Calculated properties

compound, space group, case, functional, result, experiment
cubic zirconium ruthenium arsenide Zr₃Ru₃As₄, I-43d, -, r2SCAN meta-GGA, cell volume per atom 19 Å³/atom, -
LiCrPb6S2, Cm, -, DFT (PBEsol), enthalpy of formation -0.4 eV per atom, -
tetragonal barium lead fluoride BaPbF₄, P4/mmm, -, r²SCAN+rVV10, mass per unit volume 6.38 g cm⁻³; E_hull (compound itself excluded from the hull) 14 meV atom⁻¹; cohesion energy 4.87 eV per atom, -
CaPdIn, Pnma, -, r²SCAN+rVV10, net magnetic moment μ 0.0 Bohr magnetons per atom, -
trigonal NbVCN, P-3m1, -, r2SCAN meta-GGA, cell volume per atom 10 Å³/atom, -
bcc vanadium, -, -, DFT (PBE), K0 184 GPa, bulk modulus 161.9 GPa (isothermal)
HfCu2P2, P-3m1, -, HSE06 hybrid DFT, cell volume per atom 15 Å³/atom, -
NaBaPt4Ga2, P-6m2, -, r2SCAN meta-GGA, cell volume per atom 22 Å³/atom, -
monoclinic CdFeOCl₃, P2/m, -, r²SCAN+U, mass per unit volume 2.87 g cm⁻³; E_hull (compound itself excluded from the hull) 110 meV atom⁻¹, -
trigonal copper magnesium selenide Cu₂MgSe₂, P-3m1, -, HSEsol, computed band-gap energy 1.6 eV, -
monoclinic Th(PO₄)I, P2₁/c, -, r²SCAN+rVV10, cell volume per atom 19 Å³/atom, -
molybdomenite (lead selenite), -, -, DFT (PBE), cell volume per atom 17 Å³/atom, volume 15.93 Å³/atom (diffraction)
KFeSe2, C2/c, -, DFT (PBE), enthalpy of formation -0.7 eV per atom, -
hexagonal lanthanum phosphide, P6₃/mmc, spin polarization neglected, DFT (PBE), mass per unit volume 4.94 g cm⁻³; cohesion energy 5.23 eV per atom; total density of states (TDOS) at EF 0.03 per eV per atom, "LaP (Fm-3m): density 5.22 g/cm³, cohesive energy 1050 kJ/mol (heats of formation)"
monoclinic copper germanium selenide, Pm, -, DFT (PBE), cell volume per atom 23 Å³/atom, "Cu2GeSe3 (Cc): volume 21.48 Å³/atom (293 K, diffraction)"
cubic cesium thallium bismuth fluoride Cs₂TlBiF₆, Fm-3m, -, r2SCAN meta-GGA, net magnetic moment μ 0.0 Bohr magnetons per atom, -